Simulation summary

Compound; Symmetry; Case; Functional; Atomic volume [Å³/atom]; experiment
In2F3; C2/m; -; PET-MAD-S 1.6 (machine-learned potential); 18; -
Na3TeF; Pm-3m; (001) in-plane biaxial strain of +1.5%; PBEsol+D3(BJ); 19; -
ZrSn3Se8; P-3m1; -; LDA; 25; -
SmGd2AlN; P4/mmm; -; PET-OMat-S (machine-learned potential); 23; -
double perovskite Sr2AlNbO6; -; (111) in-plane biaxial strain of +0.75%; HISS; 12; -
CdAl4Sb4Se; R3m; +1.2% uniaxial strain along [11-20]; HSE06; 29; -
Cr4Zn2CN; P-3m1; -; r²SCAN; 11; -
Zr4Co2NiZn; R-3m; -; SevenNet-l3i5 (machine-learned potential); 17; -
phi-AgIn2; I4/mcm; +0.75% uniaxial strain along [001]; PET-MAD-S 1.6 (machine-learned potential); 23; unstrained AgIn2 (I4/mcm): volume 22.17 Å³/atom (diffraction)
Hf3C2Sb; P63/mmc; -; LDA; 15; -
InSbS2; P4/mmm; -; r²SCAN; 23; -
Co2AuSn4; R-3m; P = 5 GPa; PET-OMat-S (machine-learned potential); 19; -
Sr3In2O6; I4/mmm; -; r²SCAN; 16; -
Na4HgP2; R-3m; -; MACE-MPA-0 (machine-learned potential); 26; volume 26.32 Å³/atom (diffraction)
Hf3Fe4In; R-3m; -; r²SCAN; 15; -
W4Ru3Al; Pmmm; -; PBEsol; 15; -
HfZr2STe5; Cm; -; rev-vdW-DF2; 29; -
TaLi5Zn4; P4/mmm; -; r2SCAN+rVV10; 15; -
Sr2Rh2Pt; Immm; -; r²SCAN; 23; -
C10H8As3O6Nb; C2; -; rVV10; 14; -
Pt6AgAu; P4/mmm; -; PBEsol; 15; -
γ-Ti3O5; -; -; GFN1-xTB (tight binding); 9; volume 10.68 Å³/atom (300 K, diffraction)
NaCaIrH6; P42/mmc; -; PBEsol; 10; -
LaYAl2O6; Imm2; at 3 GPa; r²SCAN; 10; -
SrAg3Ga2; P6/mmm; -; HSE06; 21; -
Zr2PdAuGa2; P-3m1; P-3m1 ordered phase, 38% dissimilar pairs; PBEsol; 17; -
VNi5As; P4/mmm; -; PET-OMat-S (machine-learned potential); 12; -
Fe4Pd4Ni; I4/mmm; -; MACE-MPA-0 (machine-learned potential); 14; -
Ba2CdZnO2S2; P3m1; -; rVV10; 23; -
SbPbF7; P-1; P = 4 GPa; rVV10; 13; -
Pd3In; Pm-3m; (110) in-plane biaxial strain of +3.6%; r²SCAN; 17; -
GeSi5; P-3m1; -; r²SCAN; 21; -